{"compound": "InPb₂O₃F", "space_group": "P4/nmm", "method": "HSE06", "remark": "without LO-TO splitting", "maximum zone-center phonon frequency (no LO-TO splitting) [cm-1]": 638}
{"compound": "AlGa₂SbAs₂", "space_group": "Cm", "method": "PBEsol", "electron band mass [m_0]": 0.04}
{"compound": "C15 Co₂Nb", "space_group": "Fd3̄m", "method": "r2SCAN", "remark": "without LO-TO splitting", "maximum zone-center phonon frequency (no LO-TO splitting) [cm-1]": 359}
{"compound": "calcium lead fluoride CaPb₃F₈", "space_group": "Pm3̄m", "method": "PBEsol", "formation energy from the elements [eV atom⁻¹]": -2.8}
{"compound": "iridium indium oxide IrInO₄", "space_group": "I4₁md", "method": "rMS-RPBEl", "average volume per atom [A^3/atom]": 12}
{"compound": "Bi₂SO₆", "space_group": "C2/c", "method": "PBEsol", "remark": "without LO-TO splitting", "maximum zone-center phonon frequency (no LO-TO splitting) [cm-1]": 1096}
{"compound": "TiZrCrMo₃ intermetallic", "space_group": "R3m", "method": "PET-OMat-S (machine-learned potential)", "bulk modulus K [GPa]": 185}
{"compound": "ZrIr₂In intermetallic", "space_group": "P4/mmm", "method": "r2SCAN", "mass per unit volume [g cm⁻³]": 14.30, "mean NN distance [Å]": 2.835, "unit-cell edge length a [Å]": 4.325, "c-axis length [Å]": 3.665, "⟨d⟩ from the In site to its 12 NNs [Å]": 2.909}
{"compound": "titanium niobium tin carbide TiNbSnC", "space_group": "P6₃mc", "method": "PBEsol", "formation energy from the elements [eV atom⁻¹]": -0.7}
{"compound": "Zn₃HgSe₂Te₂", "space_group": "Cm", "method": "HSE06", "calculated energy gap [eV]": 1.0}
{"compound": "half-Heusler SnRhNb", "method": "HSE06", "lowest zone-centre optic mode frequency (negative when imaginary) [cm-1]": 192.7}
{"compound": "lanthanum lutetium vanadium oxide LaLuV₂O₈", "space_group": "I4̄m2", "method": "r2SCAN", "lowest zone-centre optic mode frequency (negative when imaginary) [cm-1]": 76.54, "ε_∞ (isotropic average)": 4.037, "n_∞ (orientational average)": 2.009, "optical birefringence (extraordinary minus ordinary)": 0.190}
{"compound": "Ti3GaC", "space_group": "Pm-3m", "method": "PET-OMat-S (machine-learned potential)", "average volume per atom [A^3/atom]": 14}
{"compound": "lead tin sulfide Pb₇SnS₈", "space_group": "P4/mmm", "method": "PBEsol", "bulk modulus K [GPa]": 60}
{"compound": "hafnium iridium bismuth antimonide Hf₂Ir₂BiSb", "space_group": "P4̄m2", "method": "B3PW91", "average volume per atom [A^3/atom]": 21}
{"compound": "CuH₄WNS₄", "space_group": "I4̄", "method": "HSE06+D3(BJ)", "lowest zone-centre optic mode frequency (negative when imaginary) [cm-1]": -183.4}
{"compound": "gallium telluride Ga₂Te₅", "space_group": "I4/m", "system": "[100] axis strained uniaxially by +2.25%", "method": "HSE12", "calculated energy gap [eV]": 1.9, "measured": "Ga2Te5 (I4/m): smallest direct gap = 1.36 eV (film, optical absorption corrected for scattering)"}
{"compound": "LuGa₃Al₂ intermetallic", "space_group": "P3̄m1", "method": "PBEsol", "resistivity ρ at 300 K [μΩ-cm]": 16}
{"compound": "N", "space_group": "C222₁", "system": "pressurized to 3 GPa", "method": "HSE06+D3", "calculated energy gap [eV]": 8.9, "measured": "N2 (Pa-3): optical gap = 8.5 eV (film, 6 K, VUV absorption)"}
{"compound": "Sc₂AsBi", "space_group": "P6₃/mmc", "system": "pressurized to 1.5 GPa", "method": "HSE06", "average volume per atom [A^3/atom]": 23}
{"compound": "titanium vanadium germanide TiVGe", "space_group": "P4/nmm", "method": "LDA", "N(E) within ~0.2 eV of E_F [states/eV per atom]": 0.561}
{"compound": "LaLuScAg3", "space_group": "I4/mmm", "method": "PBEsol", "average volume per atom [A^3/atom]": 22}
{"compound": "Zr₂N₂Te", "space_group": "P6₃/mmc", "system": "pressurized to 15 GPa", "method": "revTPSS", "average volume per atom [A^3/atom]": 15}
{"compound": "nickel rhenium oxide NiRe₂O₈", "space_group": "P3̄m1", "method": "evGW@r²SCAN", "calculated energy gap [eV]": 6.0}